r2SCAN+D4+SOC run on C13H10N4Te5 in C2, -1.5% biaxial strain in the (010) plane finished: harmonic mean of the directional hole effective masses = 1.412 m0
r2SCAN+D3(BJ) run on orthorhombic silicon diselenide in No. 72, -1.5% equibiaxial strain in (001) finished: lowest zone-center optical phonon frequency (negative if imaginary) = 57.81 cm^-1
AM05 run on PbCdSn2Se4 in No. 139 finished: cell volume per atom = 26.6 Å³/atom
DFT-HSE06 run on Ru4NiAl5 in No. 12, +3% uniaxial deformation along [010], cell otherwise fixed finished: density of states N(E) averaged over approximately E_F ± 0.2 eV = 0.243 states/eV per atom, E(ε) − E(0) = 13.10 meV per atom, uniaxial stress σ (positive in tension) = 10.59 GPa
DFT-HSE06 run on Sr2RuAuZn6 in C2/m (remark: doubtful) finished: cell volume per atom = 22.8 Å³/atom
PET-OMat-S (machine-learned potential) run on MgK2SiTeSe3 in Cm finished: G_VRH = 10.06 GPa, modulus of elasticity (Hill average) = 25.62 GPa, ν_VRH = 0.273, isotropic aggregate V_P = 3.050 km/s, shear sound speed (polycrystalline) = 1.704 km/s, θ_D^el = 182.5 K
DFT-r2SCAN run on Sr2NiO4 in No. 139, ferromagnetic (101) sheets with alternating magnetization finished: total magnetic moment per atom = 0.07 Bohr magnetons per atom
DFT-r2SCAN run on MgAu2SiS4 in No. 121 finished: harmonic mean of the directional hole effective masses = 0.445 m0
DFT-r2SCAN run on PbCd5Se4Te2 in P3m1 finished: enthalpy of formation = -0.62 eV atom⁻¹
sX-LDA run on MgAg2GeSe4 in Fmm2 finished: optical transition energy (median) = 5.321 eV
PET-OMAD-S (machine-learned potential) run on CaZnV2O7 in No. 5 finished: lowest zone-center optical phonon frequency (negative if imaginary) = 85.64 cm^-1
PBEsol+DMFT run on Ru3Pt in No. 44 finished: highest long-lived on-site d-electron moment in the paramagnetic (PM) phase = 0.152 μ_B, maximum short-time (τ = 0) d-shell moment = 1.602 μ_B, quasiparticle mass renormalisation = 1.179
DFT-PBEsol run on TiGe in No. 65 finished: enthalpy of formation = -0.54 eV atom⁻¹
DFT-PBEsol run on PbCdZn2Se4 in P3m1 finished: cell volume per atom = 27.0 Å³/atom
HISS run on Ge4Si7C in No. 156, +0.75% equibiaxial strain in (0001) finished: theoretical direct band gap = 0.184 eV, E(ε) − E(0) = 1.558 meV per atom, average in-plane normal stress (+ tensile, − compressive) = 1.723 GPa
DFT-r2SCAN run on C3Si3N8 in P-6 finished: θ_D^el = 1188 K
PET-OMat-S (machine-learned potential) run on ramsdellite-type titanium dioxide, +2.4% uniaxial strain parallel to [001] finished: cell volume per atom = 11.9 Å³/atom; vs observed: unstrained TiO2 (Pnma): volume = 11.43 Å³/atom (diffraction)
PET-OMat-S (machine-learned potential) run on Ag2CdSiS3Te in No. 7 finished: enthalpy of formation = -0.38 eV atom⁻¹
r2SCAN+rVV10 run on ZrTiTe4 in No. 10, (100) plane strained biaxially by +2.4%, remaining dimensions unchanged (remark: doubtful: the average over energy may be far from the value at the Fermi level itself, and can even change the other way) finished: density of states N(E) averaged over approximately E_F ± 0.2 eV = 0.323 states/eV per atom
WC run on ZrTiCu in No. 129 finished: density of states N(E) averaged over approximately E_F ± 0.2 eV = 0.691 states/eV per atom
DFT-PBEsol run on Au8Zn2Al in No. 12 finished: lowest zone-center optical phonon frequency (negative if imaginary) = 24.07 cm^-1
PBEsol+DMFT run on TiFe2Ga in P4/mmm finished: theoretical band-gap energy = 0.00 eV
DFT-r2SCAN run on La4Cu4O4SSe3 in P4mm, -0.8% uniaxial strain along [110] finished: cell volume per atom = 17.8 Å³/atom
TASK run on BaCaGeS4 in No. 11 finished: onset of the high-absorption region (α ≥ 10/μm) = 4.660 eV, R(589 nm) = 13.10 %, index of refraction at 589 nm = 2.135, imaginary refractive index (589 nm) = 0.000, index of refraction at 193 nm = 2.778, imaginary refractive index (193 nm) = 1.044